Simulation summary

* W2SSeTe2 (#156), Br_S, substitution level 1/4: r²SCAN+rVV10 a-axis lattice constant 3.397 Å, c 13.63 Å, average bond length at the dopant site (3 nearest neighbors) 2.657 Å, atomic volume change ΔΩ/Ω0 1.204 %
* Li3AlGa2O6 (#12): PBEsol a-axis lattice constant 8.618 Å, b-axis length 4.131 Å, c 5.608 Å, density 4.848 g/cm3, average nearest-neighbor distance ⟨dNN⟩ 1.884 Å, conventional unit cell angle β 103.6 deg
* Hf2Nb2CN3 (#6), -0.75% equibiaxial strain in (001) ∥ hexagonal {0001}: PBEsol a-axis lattice constant 5.434 Å, b-axis length 3.126 Å, c 5.503 Å
* SnO2 (#154): PBEsol a-axis lattice constant 5.227 Å, c 6.258 Å, density 5.071 g/cm3, average nearest-neighbor distance ⟨dNN⟩ 1.957 Å, minimum interatomic distance 1.957 Å [expt.: SnO2 (tetragonal, hexagonal or orthorhombic): density = 6.95 g/cm³]
* GaIn2P2As (#156), Cd_Ga, substitution level 1/4: LDA a-axis lattice constant 4.079 Å, c 10.04 Å, average bond length at the dopant site (4 nearest neighbors) 2.552 Å, atomic volume change ΔΩ/Ω0 1.314 %
* BaAu5 (#191): r²SCAN (remark: doubtful: the k-mesh, or the interpolation on it, may be too coarse) a-axis lattice constant 5.870 Å, c 4.483 Å [expt.: a = 5.69, c = 4.54 Å (CaZn5 type)]
* NbW3S8 (#187): PBE+D3(BJ) a-axis lattice constant 3.187 Å, c 24.08 Å
* TaWMo2P4 (#8): PBE a-axis lattice constant 8.600 Å, b-axis length 3.256 Å, c 8.597 Å
* In2GaSb3 (Imm2): r²SCAN a-axis lattice constant 4.535 Å, b-axis length 13.60 Å, c 6.420 Å, density 5.574 g/cm3, average nearest-neighbor distance ⟨dNN⟩ 2.720 Å, minimum interatomic distance 2.658 Å
* CdHgSeTe (P3m1): PBEsol a-axis lattice constant 4.462 Å, c 7.304 Å
* BN, Si_B in a sheet, substitution level 1/16: PBE a-axis lattice constant 2.523 Å, vertical height h between the lowest and highest atoms 1.169 Å, average bond length at the dopant site (3 nearest neighbors) 1.722 Å, relative change in area per atom 0.953 %
* CuPt-ordered InAlP2 (R3m): PBE a-axis lattice constant 4.048 Å, c 19.87 Å
* In2GaAlSb4 (P3m1): PBE a-axis lattice constant 4.531 Å, c 14.96 Å
* BiSb3Se4Te2 (#6): r²SCAN+D3(BJ) a-axis lattice constant 7.199 Å, b-axis length 4.134 Å, c 10.18 Å, density 6.456 g/cm3, average nearest-neighbor distance ⟨dNN⟩ 2.818 Å, conventional unit cell angle β 103.5 deg
* MgAl (R-3m), Sn substituting for Al, 1 in 16: PBE a-axis lattice constant 3.078 Å, c 14.51 Å, average bond length at the dopant site (12 nearest neighbors) 3.114 Å, atomic volume change ΔΩ/Ω0 1.609 %
* TiGeSi2O8 (Immm), P substituting for O (next to 2 Si and 1 Ti), 1 in 24: r²SCAN a-axis lattice constant 5.669 Å, b-axis length 6.127 Å, c 6.432 Å, average bond length at the dopant site (3 nearest neighbors) 2.161 Å, atomic volume change ΔΩ/Ω0 5.282 %
* Ti2WMoTe8 (#156), I_Te (site 1 of 8), substitution level 1/24: rev-vdW-DF2 a-axis lattice constant 3.618 Å, average bond length at the dopant site (3 nearest neighbors) 2.819 Å, atomic volume change ΔΩ/Ω0 0.560 %
* CoAgAl2 (P4/mmm), Ni substituting for Co, under -3% of biaxial strain in the (001) plane (on the ordered crystal's own axes), 12.5% Ni: PBEsol a-axis lattice constant 2.764 Å, c 7.057 Å, average bond length at the dopant site (8 nearest neighbors) 2.451 Å, atomic volume change ΔΩ/Ω0 0.519 %
* In3GaP2As2 (P-4m2), Sn substituting for Ga, 1 in 4: PBE a-axis lattice constant 4.246 Å, c 11.97 Å, average bond length at the dopant site (4 nearest neighbors) 2.690 Å, atomic volume change ΔΩ/Ω0 2.245 %
* CuS (#63): LDA a-axis lattice constant 3.648 Å, b-axis length 6.501 Å, c 15.84 Å [expt.: a = 3.763, b = 6.568, c = 16.225 Å (8 K, diffraction, on the paper's own axes)]
* AuCuSn2 (#156), Li_Cu (site 3 of 3), substitution level 1/9: PBEsol a-axis lattice constant 4.226 Å, c 15.83 Å, average bond length at the dopant site (8 nearest neighbors) 2.707 Å, atomic volume change ΔΩ/Ω0 0.299 %
* PbSi5C6 (#156), N_C (site 6 of 6), dopant: N, 16.7%: PBEsol a-axis lattice constant 3.077 Å, c 17.97 Å, average bond length at the dopant site (3 nearest neighbors) 1.841 Å, atomic volume change ΔΩ/Ω0 7.194 %
* bcc In: PBE a-axis lattice constant 3.818 Å, density 6.849 g/cm3, average nearest-neighbor distance ⟨dNN⟩ 3.307 Å, average distance d_avg from In to the 8 nearest atoms 3.307 Å [expt.: In (A6, I4/mmm): density = 7.31 g/cm³ (298 K)]
* WHfS2Te2 (P3m1): rVV10 a-axis lattice constant 3.538 Å, c 13.39 Å